Computed values

Ta3NbSi4C8 (I-4m2), neutral Ta vacancy (site 2 of 2), 32-atom cell by DFT-PBEsol -> density of states within about 0.4 eV of the Fermi level 0.348 states/eV per atom
wurtzite beryllia by DFT (LDA) (remark: doubtful: it includes the strain energy of another functional's geometry) -> energy of formation -3.05 eV per atom [measured: formation enthalpy -144 kcal/mol (291 K)]
ordered In₀.₅Al₀.₅N (No. 156), neutral interstitial Li atom, periodic cell with 36 atoms by DFT (r2SCAN) -> theoretical widest gap near the Fermi level 1.371 eV, theoretical gap between filled and empty levels 0.000 eV [measured: In0.5Al0.5N (alloy, wurtzite, P63mc): optical gap 2.56 eV (film, sputtered on sapphire, degenerate n-type 10^20-10^21 cm-3, Burstein-Moss shifted)]
ordered Ge₀.₂₅Si₀.₇₅ (No. 156), (11-20) face, H-passivated thin film, t = 3.9 Å by DFT (LDA) -> ionization potential 5.66 eV
wurtzite GaP (P63mc) by revPBE -> volume 21.7 Å³ per atom [measured: GaP (F-43m): volume 20.24 Å³/atom (diffraction)]
ordered Zn₀.₁₂₅Cd₀.₈₇₅Te (No. 156) by DFT-PBEsol -> mean electron mass 0.06 electron masses
ordered NbAs₀.₅P₀.₅ (No. 25), (100) face, thickness t = 5.1 Å by DFT-PBEsol -> surface energy 2.66 J/m²
palladium (Pd), (001) face, thickness t = 5.9 Å by DFT-PBE -> mean distance to the nearest neighbour 2.764 Å, distance between the film's outermost nuclei 3.877 Å, shortest distance between two atoms 2.764 Å
ordered Sc₀.₇₅In₀.₂₅N (No. 123) by r²SCAN+D3(BJ)-ATM -> volume 11.6 Å³ per atom
Hf₂ZrS₃Se₃ (No. 156), neutral Zr-on-Hf antisite defect (site 1 of 2), periodic cell with 36 atoms by r²SCAN+D3(BJ) -> mean outward shift of the defect site's first shell of neighbours 0.022 Å, largest shift of a host atom 0.030 Å
NaCl-type strontium telluride by PET-OMAD-S (machine-learned potential) -> longitudinal speed of sound in a polycrystal 3.471 km/s, transverse speed of sound in a polycrystal 2.029 km/s, elastic Debye temperature 202.8 K
hafnium ditelluride (HfTe₂) (No. 164), freestanding sheet, 2-layer by PBE+D3(BJ) -> cleavage energy 0.54 J/m²
HfZrTa₂O₈ (No. 6), neutral O interstitial, 24-atom supercell, referenced to the pure elements by DFT-PBEsol -> defect formation energy -2.54 eV
ordered ZnTe₀.₇₅Se₀.₂₅ (No. 215) by SevenNet-0 (machine-learned potential) -> energy of formation -0.54 eV per atom
Ga₂AlInO₆ (No. 8) by DFT-PBE (remark: doubtful: it includes the strain energy of another functional's geometry) -> energy of mixing from GaAlO3 and GaInO3 in the Cm structure -20.45 meV/atom
zirconium diselenide (ZrSe₂) (No. 29) by rSCAN (remark: doubtful: it includes the strain energy of another functional's geometry) -> energy of formation -1.42 eV per atom